First-principles data

Cs₂RbAcCl₆ (C2/m) | r2SCAN+rVV10 | density of states effective mass for electrons 0.47 mₑ | N_c at 300 K 8e+18 cm⁻³ | energy separation between the two lowest conduction bands 0.71 eV | effective mass of a hole (m*_h) 8.4 mₑ | valence band DOS mass 7.4 mₑ | effective density of states at the valence band edge at 300 K 5.1e+20 cm⁻³
VBr4 (P-42m) | r2SCAN+U+rVV10 | separation of the two highest valence bands in the VBM spin channel 0.92 eV
AgGaSn₃ (C2/m) | DFT-r2SCAN | 44 component of the elastic stiffness tensor in Voigt notation 3.1 GPa | 55 component of the elastic stiffness tensor in Voigt notation 9.7 GPa | 66 component of the elastic stiffness tensor in Voigt notation 15.9 GPa | 15 component of the elastic stiffness tensor in Voigt notation 1.2 GPa | 25 component of the elastic stiffness tensor in Voigt notation 4.0 GPa | 35 component of the elastic stiffness tensor in Voigt notation 3.0 GPa
Ba₂AgAu₃Zn₄ (P4̄m2) | DFT-r2SCAN | CIELAB lightness L* 83 | CIE a* 3 | b* coordinate in CIELAB colour space -1 | CIELAB chroma C* 3
KHgAs (P6₃/mmc) | DFT-HSE06 | bandgap calculated with spin–orbit coupling (SOC) 0.13 eV; vs measured: band gap 0.14 eV (single crystal, thermal activation fit of resistivity)
La₆As₅Se (C2/m) | r2SCAN+rVV10 | volume-normalised absorption cross-section of a small spherical particle in water over 400–700 nm 9.7 μm²/μm³ | volume-normalised absorption cross-section of a small spherical particle in water over 700–1350 nm 2.2 μm²/μm³
Tl₂UO₂F₄ (C2/m) | DFT-HSE06 | calculated direct band gap 3.97 eV | bandgap calculated with spin–orbit coupling (SOC) 3.81 eV | calculated smallest same-k valence-to-conduction gap with SOC 3.81 eV
Y₆SnTe₃Se₂ (C2/m) | r2SCAN+rVV10 | bare conduction-electron plasma energy E_p 3.68 eV | smallest eigenvalue of the unscreened plasma frequency tensor 3.07 eV | lowest plasmon frequency 16.08 eV | α_s (opaque sample) 55 % | luminous transmittance of a 10 nm thick film 51 % | hyperbolic spectral bandwidth Δ(ħω) 0.00 eV
DyCr₄Al₈ (I4/mmm) | DFT-r2SCAN (remark: 4f moments left out) | logarithmic derivative of the magnetic moment with respect to volume 1.00 | bulk modulus under hydrostatic loading 97.4 GPa
C₁₄H₁₅FN₄O₄ (P1̄) | r2SCAN+rVV10 | main component V_zz of the EFG tensor at F 28.6 ×10²¹ V/m² | (V_xx − V_yy)/V_zz at the F site 0.06
FeCo₂Ir (P4/mmm) | DFT-r2SCAN | distance between nearest cobalt atoms 2.57 Å | distance between the nearest iron and iridium atoms 2.57 Å
Sr₂Ca₃Ag₄ (P2₁/c) | DFT-r2SCAN | distance between nearest silver atoms 2.84 Å | distance between the nearest calcium and silver atoms 3.12 Å | distance between the nearest strontium and silver atoms 3.39 Å
Ca₂InGaS₅ (Cmc2₁) | DFT-r2SCAN | conduction-band effective mass 0.44 mₑ
K₃Co₂Cl₂F₅ (Imm2) | r2SCAN+U | density of states effective mass for electrons 43 mₑ | N_c at 300 K 7.2e+21 cm⁻³ | energy of the next same-spin conduction band above the lowest conduction band 0.00 eV | effective mass of a hole (m*_h) 22 mₑ | valence band DOS mass 18 mₑ | effective density of states at the valence band edge at 300 K 1.9e+21 cm⁻³
PrIr2Ge2 (P4/nmm) | DFT-r2SCAN | electronic density of states at the Fermi level N(E_F) 0.51 per eV per atom
CsRbUO₄ (I4mm) | DFT-r2SCAN | hole effective mass in the ab plane 3.0 mₑ | c-axis hole mass m_h,c 1.7 mₑ